laitakarite (Bi$_{4}$Se$_{2}$S), Bi$_\text{Se}^{0}$ defect, 28-atom cell
functional: vdW-DF2
near-Fermi-level density of states (DOS, window half-width ≈ 0.4 eV): 0.226 states/eV per atom

orthorhombic SrAl$_{2}$S$_{2}$Se$_{2}$ (Cccm, #66)
functional: DFT (r2SCAN)
Debye characteristic temperature from elastic data: 292.0 K

(100)-oriented monoclinic W$_{7}$Mo$_{5}$ surface (C2/m, #12), 13.3 Å film
functional: DFT (PBEsol)
surface energy: 3.35 J m-2

VRhSb (F-43m), neutral Sb-on-Rh antisite, 24-atom cell
functional: PBEsol+DMFT
highest long-lived on-site d-electron moment in the paramagnetic (PM) phase: 1.880 μB
largest instantaneous d-shell magnetic moment: 2.568 μB

tetragonal PdAl$_{4}$Si (I4$_{1}$/amd, #141)
functional: r2SCAN+SOC
near-Fermi-level density of states (DOS, window half-width ≈ 0.4 eV): 0.249 states/eV per atom

monoclinic In$_{2}$SnBi$_{2}$ (C2/m, #12)
functional: DFT (PBEsol)
remark: doubtful
heat of formation: 0.01 eV atom⁻¹

CoCu3Al (I4mm), (110) surface, 7.5 Å film
functional: SevenNet-0 (machine-learned potential)
surface energy: 1.41 J m-2

triclinic Mo4SSeTe6 (P1, #1), point defect Sc_Mo (site 2 of 4), 1 out of 16
functional: DFT (r2SCAN)
total spin magnetic moment of the cell: 1 μB
max. atomic spin moment m$_{s}$: 0.328 μB

Na10SrSn12 (I-43m), Pb substituting for Sn, 1 in 24
functional: DFT (r2SCAN)
unit cell dimension a: 11.27 Å
average bond length at the dopant site (9 nearest neighbors): 3.315 Å
change in cell volume per atom: 0.257 %

Zr6Ru5Pd (Immm), (001) surface, 6.9 Å film
functional: HISS
near-Fermi-level density of states (DOS, window half-width ≈ 0.2 eV): 0.528 states/eV per atom

monoclinic TaTiNbW$_{4}$Cr (Cm, #8)
functional: DFT (PBEsol)
near-Fermi-level density of states (DOS, window half-width ≈ 0.4 eV): 0.868 states/eV per atom
mixing enthalpy with respect to R-3m TaNb$_{2}$W$_{4}$Cr and R-3m TaTi$_{2}$W$_{4}$Cr: -3.038 meV per atom

(100)-oriented orthorhombic ThCrS$_{3}$ surface (Pnma, #62), 3.5 Å film
functional: hybrid DFT (HSE06)
remark: not the ground state
net magnetic moment μ: 0.80 μ_B/atom

lithium aluminum diselenide (Pna2_1)
functional: optB88-vdW
calculated E$_{g}$ (direct): 3.364 eV
lab value: band gap 3.6 eV (powder, optical band gap)

tetragonal TiCo$_{7}$Al$_{8}$ (I4/mmm, #139), close pair
functional: DFT (r2SCAN)
near-Fermi-level density of states (DOS, window half-width ≈ 0.4 eV): 0.565 states/eV per atom

rhombohedral Be$_{3}$HgTe$_{3}$S (R3m, #160)
functional: DFT (PBEsol)
heat of formation: -0.33 eV atom⁻¹

orthorhombic Hf$_{2}$ZrRu$_{3}$Co$_{3}$Al$_{3}$ (Imm2, #44)
functional: DFT (r2SCAN)
B$_{0}$: 200 GPa